DFT results

When K2NaBi (F-43m, #216) is calculated with mBEEF, the calculated smallest direct gap is 0.516 eV.
When Al2SnSe (I-42d, #122) (+3% biaxial (110) strain at constant perpendicular cell length) is calculated with M08-SO, the calculated smallest direct gap is 3.036 eV.
When AgCuGa2Se4 (I-42m, #121) is calculated with GW (G₀W₀@HSE06), the calculated smallest direct gap is 0.919 eV.
We ran ωB97X on Al2NP (Pmc21) (-1% biaxial strain in the (010) plane) and found that its calculated smallest direct gap is 6.413 eV.
We ran r²SCAN on tetragonal SrHfO3 (I4/mcm) (+3% biaxial strain in the (001) plane) (remark: doubtful: two programs disagree under PBEsol) and found that its calculated smallest direct gap is 4.601 eV. Experiment gives SrHfO3 (Pnma) a band gap of 6.1 eV (film, spectroscopic ellipsometry).
When ordered Ba0.8Ca0.2Te (I4/mmm, #139) is calculated with HSE, the calculated smallest direct gap is 2.258 eV.
When AgSr2LaSe4 (P2/m, #10) is calculated with GGA-PBEsol, the calculated smallest direct gap is 1.230 eV.
When FePTe (P21/c, #14) is calculated with B1WC, the calculated smallest direct gap is 1.932 eV.
When In2Ti2O7 (C2/m) (-2% biaxial strain in the (001) plane) is calculated with HSE, the calculated smallest direct gap is 4.974 eV, the energy relative to the unstrained cell is 7.871 meV/atom and the mean in-plane stress, positive in tension is -4.680 GPa.
When Sc4InGaN6 (C2/m, #12) is calculated with HSE, the calculated smallest direct gap is 2.679 eV.
We ran HISS+SOC on Zn4SeTe3 (I-42m) and found that its calculated smallest direct gap is 2.246 eV and its hole mass (harmonic mean over directions) is 0.230 m_e.
When RbKLi2Se2 (P4mm, #99) (-3% isotropic strain within the (110) plane) is calculated with LDA, the calculated smallest direct gap is 2.718 eV.
We ran LDA (VWN) on In2AlP2As (P3m1, #156) (-3% isotropic strain within the (0001) plane) and found that its calculated smallest direct gap is 0.802 eV.
When CsK2ScP2O8 (P-3m1, #164) ([11-20] axis strained by +2.4%, remaining dimensions unchanged) is calculated with HSEsol, the calculated smallest direct gap is 6.187 eV, the energy relative to the unstrained cell is 4.281 meV/atom and the uniaxial stress, positive in tension is 3.870 GPa.
We ran TASK on chalcopyrite copper gallium telluride ([100] axis strained uniaxially by +3%) and found that its calculated smallest direct gap is 1.022 eV. In the lab, unstrained CuGaTe2 (chalcopyrite, I-42d) shows a band gap of 1.24 eV (direct).
We ran HSE on HgAlAsSe (R3m, #160) and found that its calculated smallest direct gap is 1.098 eV.
When ZrAs2O6F2 (P-3m1, #164) (P = 6 GPa) is calculated with evGW@r2SCAN, the calculated smallest direct gap is 7.357 eV.
When ordered Mg0.75Zn0.25O (P3m1, #156) (+0.75% isotropic strain within the (0001) plane) is calculated with LDA, the calculated smallest direct gap is 2.296 eV.
When Sr2BaPbTe4 (P2/m) is calculated with HSE, the calculated smallest direct gap is 2.708 eV.
When Li4CuAsBrCl (Imm2, #44) is calculated with r2SCAN+D3(BJ), the calculated smallest direct gap is 1.225 eV.
When In5Ga2P5As2 (R3m) (+0.75% biaxial strain in the (0001) plane) is calculated with HSE, the calculated smallest direct gap is 0.876 eV, the energy relative to the unstrained cell is 1.287 meV/atom and the mean in-plane stress, positive in tension is 1.091 GPa.
We ran DD-RSH-CAM on Cd2ZnS3 (Cmc21, #36) and found that its calculated smallest direct gap is 3.146 eV.
When InAl5P6 (P3m1, #156) is calculated with LAK, the calculated smallest direct gap is 2.523 eV.
We ran BEEF-vdW on MgCd2PbSSe3 (Pm, #6) and found that its calculated smallest direct gap is 1.309 eV.